First-principles data

| compound | space group | system | measured | functional | remark | highest zone-center phonon [cm⁻¹] |
|---|---|---|---|---|---|---|
| AlAu | R-3m | - | - | LDA | without LO-TO splitting | 279 |
| marcasite FeS2 | Pnnm | +1% biaxial strain in the (001) plane | unstrained FeS2 (Pnnm): highest zone-centre phonon 455 cm⁻¹ (Raman scattering) | PBE | without LO-TO splitting | 441 |
| hexagonal WC | - | - | - | PBEsol | without LO-TO splitting | 620 |
| B2 NiGa | - | - | - | r²SCAN | without LO-TO splitting | 214 |
| monoclinic ordered Pd₂Ge₀.₅Si₀.₅ | No. 12 | - | - | MACE-MPA-0 (machine-learned potential) | doubtful; without LO-TO splitting | 313 |
| trigonal ordered CdCl₁.₅Br₀.₅ | No. 156 | - | - | LDA | without LO-TO splitting | 249 |
| cubic NbW | No. 221 | - | - | SevenNet-l3i5 (machine-learned potential) | without LO-TO splitting | 151 |
| fluorite TiO₂ | - | - | TiO2 (rutile, P42/mnm): highest zone-centre phonon 826 cm⁻¹ (Raman) | PET-MAD-S 1.6 (machine-learned potential) | without LO-TO splitting | 588 |
| monoclinic SnCSi | No. 12 | - | - | PET-OMat-S (machine-learned potential) | without LO-TO splitting | 946 |
| stishovite (SiO2) | P42/mnm | +3% uniaxial strain along [100] | unstrained SiO2 (rutile (stishovite), P42/mnm): highest zone-centre phonon 967 cm⁻¹ (Raman scattering) | PBEsol | without LO-TO splitting | 905 |
| monoclinic AuAg₉InSn | No. 6 | - | - | MACE-MPA-0 (machine-learned potential) | without LO-TO splitting | 133 |
| Mg2GeSiO6 | Cc | - | - | SevenNet-l3i5 (machine-learned potential) | without LO-TO splitting | 977 |
| 2H-SiC | P63mc | +0.75% biaxial strain in the (0001) plane | unstrained SiC (3C (zinc blende), F-43m): highest zone-centre phonon 797.5 cm⁻¹ (292 K, FTIR reflectance) | LDA | without LO-TO splitting | 845 |
| AuSn3 | Pm-3m | - | - | PBE | without LO-TO splitting | 109 |
| Hf2ZrNbO8 | Pmm2 | - | - | SevenNet-0 (machine-learned potential) | without LO-TO splitting | 607 |
| tetragonal SrMgF₄ | No. 129 | - | - | PBEsol | without LO-TO splitting | 455 |
| CaHgCl4 | - | sheet | - | PBEsol | without LO-TO splitting | 268 |
| tetragonal ordered Mg₀.₇₅Zn₀.₂₅O | No. 123 | - | - | PBE | without LO-TO splitting | 591 |
| GeSi13 | R3 | - | - | PET-OMAD-S (machine-learned potential) | without LO-TO splitting | 501 |
| zinc-blende AlP | F-43m | - | zone-centre TO phonon 54.5 meV, or 440 cm⁻¹ (zincblende) | r²SCAN | without LO-TO splitting | 440 |
| B2 NbRu | No. 221 | - | - | PBE | without LO-TO splitting | 117 |
| L12 ScIr3 | Pm-3m | on the lattice of ScPt3 | - | PBE | without LO-TO splitting | 227 |
| Hf2TiNbO8 | P2/m | - | - | SevenNet-l3i5 (machine-learned potential) | without LO-TO splitting | 738 |
| cubic ordered Cd₀.₇₅Zn₀.₂₅S | No. 215 | - | - | PBE | without LO-TO splitting | 283 |
| trigonal ordered Hg₀.₅Zn₀.₅S₀.₇₅Se₀.₂₅ | No. 156 | - | - | PBE | without LO-TO splitting | 310 |
| LiC | Immm | +4.5% biaxial strain in the (001) plane | unstrained LiC (Immm): highest zone-centre phonon 1872 cm⁻¹ (powder, Raman at room temperature) | PBEsol | without LO-TO splitting | 1858 |
| CsCl-type LuCd | No. 221 | - | - | PBEsol | without LO-TO splitting | 116 |
| hexagonal ordered In₀.₅Ga₀.₅Se | No. 187 | - | - | MACE-MPA-0+D3(BJ) (machine-learned potential) | without LO-TO splitting | 279 |
| SnCO4 | I-4 | - | - | revPBE | without LO-TO splitting | 932 |
| SnSe | - | two-dimensional crystal | - | PBEsol | without LO-TO splitting | 198 |
| wolframite-type ScTaO₄ | - | - | - | PET-MAD-S 1.6+D3(BJ) (machine-learned potential) | without LO-TO splitting | 810 |
| HfZr2SiO8 | C2/m | -1% uniaxial strain along [100] | - | PBEsol | without LO-TO splitting | 811 |